First-principles data

silver bismuth sulfide (AgBiS₂) [P3₁21] by r²SCAN+rVV10 -> volume per atom 22.6 Å3/atom [lab value: AgBiS2 (P-3m1): volume = 22.79 Å³/atom (diffraction)]
ordered In₀.₅Al₀.₅P (100) surface [P-4m2] by HSE06, as a correction to r²SCAN+rVV10 -> ionization energy (HSE06) 5.82 eV, HSE06 electron affinity of the most stable surface 3.56 eV
bismuth niobate (BiNbO₄) [C2/c] by DFT-r2SCAN -> net spin moment 0.00 μ_B/atom
Li₁₉Ga₈C₄₈ [P3m1] by r²SCAN+rVV10 -> net spin moment 0.00 μ_B/atom
MnCr₂O₅ (023) surface [Cmcm] by r²SCAN+rVV10 -> γ_surf 1.41 J m-2
manganese molybdate (MnMoO₄) [Cmcm] by r²SCAN+U -> bulk modulus K 58 GPa
Zr2Ta2C3N [R-3m] by DFT-r2SCAN -> net spin moment 0.00 μ_B/atom
MgPt₂Al (111) surface [P4/mmm], sites: 2 by the study of adsorption in the RPA (on RPBE's orbitals and structures) -> ΔE_RPA (top − best non-top site) for H adsorption -0.02 eV, RPA energy of atop CO relative to its most stable non-atop site -0.30 eV